Fe3P (space group I-4)
functional: revTPSS
mean atomic volume: 10.8 A^3/atom

Ba(IO3)2·H2O (space group No. 15)
functional: HSE06+D3
theoretical band gap Eg: 5.25 eV

L21 Ni2VGa
functional: PET-OMATPES (a learned potential that was trained on r2SCAN), at its own relaxed structure and not DFT's
heat of formation: -0.29 eV atom⁻¹

Li2MoO4 (space group R-3)
functional: r2SCAN0
heat of formation: -2.28 eV atom⁻¹
experiment: formation enthalpy -1521 kJ/mol, or -2.252 eV/atom (hexagonal)

inverse spinel CoFe2O4 (space group No. 74)
functional: HSE06+D3
remark: D3 may have made this false
total magnetic moment per atom: 0.43 μB per atom
experiment: CoFe2O4 (inverse spinel, Fd-3m): saturation moment per atom 0.529 μB (extrapolated to 0 K)

marcasite-type OsP2
functional: r2SCAN+rVV10
heat of formation: -0.61 eV atom⁻¹
experiment: formation enthalpy -31.5 kcal/mol (298 K)

Cs2Hg3I8 (space group No. 8)
functional: r2SCAN
a-axis lattice constant: 7.513 Å
length of lattice vector b: 22.354 Å
lattice parameter c: 7.915 Å
β: 109.30 deg

GdAg2 (space group No. 139)
functional: r2SCAN
remark: in its own antiferromagnetic order
total magnetic moment per atom: 0.00 μB per atom

PbO-type FeTe
functional: r2SCAN+rVV10
remark: in its own antiferromagnetic order
total magnetic moment per atom: 0.00 μB per atom

CsErZnTe3 (space group No. 63)
functional: revPBE
mean atomic volume: 39.3 A^3/atom
experiment: volume 35.01 Å³/atom (153 K, diffraction)

rock-salt NaF (space group Fm-3m)
functional: LDA
B0: 61 GPa
experiment: bulk modulus 48.5 GPa (single crystal, 300 K, from measured single-crystal elastic constants)

delta3-MoN
functional: PBE+U
remark: in the listed cell's axes, as a mean over any domains of the calculated Pbcm structure
second-order elastic constant C11: 314 GPa
second-order elastic constant C12: 119 GPa
second-order elastic constant C13: 136 GPa
second-order elastic constant C33: 554 GPa
second-order elastic constant C44: 188 GPa
second-order elastic constant C66: 97.9 GPa

Li(H2SeO3)(HSeO3) (space group No. 7), r2SCAN-optimized structure
functional: B3LYP
remark: it relaxed far from the starting structure
theoretical minimum vertical gap between the valence and conduction bands: 6.31 eV
experiment: optical gap 4.9 eV (single crystal, 293 K, optical absorption edge)

Rh (space group No. 225)
functional: PBE0
second-order elastic constant C33: 479 GPa
second-order elastic constant C44: 216 GPa
second-order elastic constant C66: 216 GPa
experiment: C44 184 GPa (fcc, 300 K)

alpha-BeH2
functional: revTPSS
theoretical band gap Eg: 6.19 eV

rhombohedral Bi2Te3
functional: optB88-vdW
shear modulus of a randomly oriented polycrystal: 16.8 GPa
aggregate Young's modulus: 41.8 GPa
Poisson's ratio of a randomly oriented polycrystal: 0.244
second-order elastic constant C11: 63.1 GPa
second-order elastic constant C12: 16.6 GPa
second-order elastic constant C13: 17.8 GPa
experiment: shear modulus 18 GPa (polycrystal, 300 K, resonant ultrasound), Young's modulus 47 GPa (polycrystal, 300 K, resonant ultrasound), C11 68.5 GPa (280 K, ultrasound), C12 21.77 GPa (single crystal, 300 K), C13 27 GPa (280 K, ultrasound)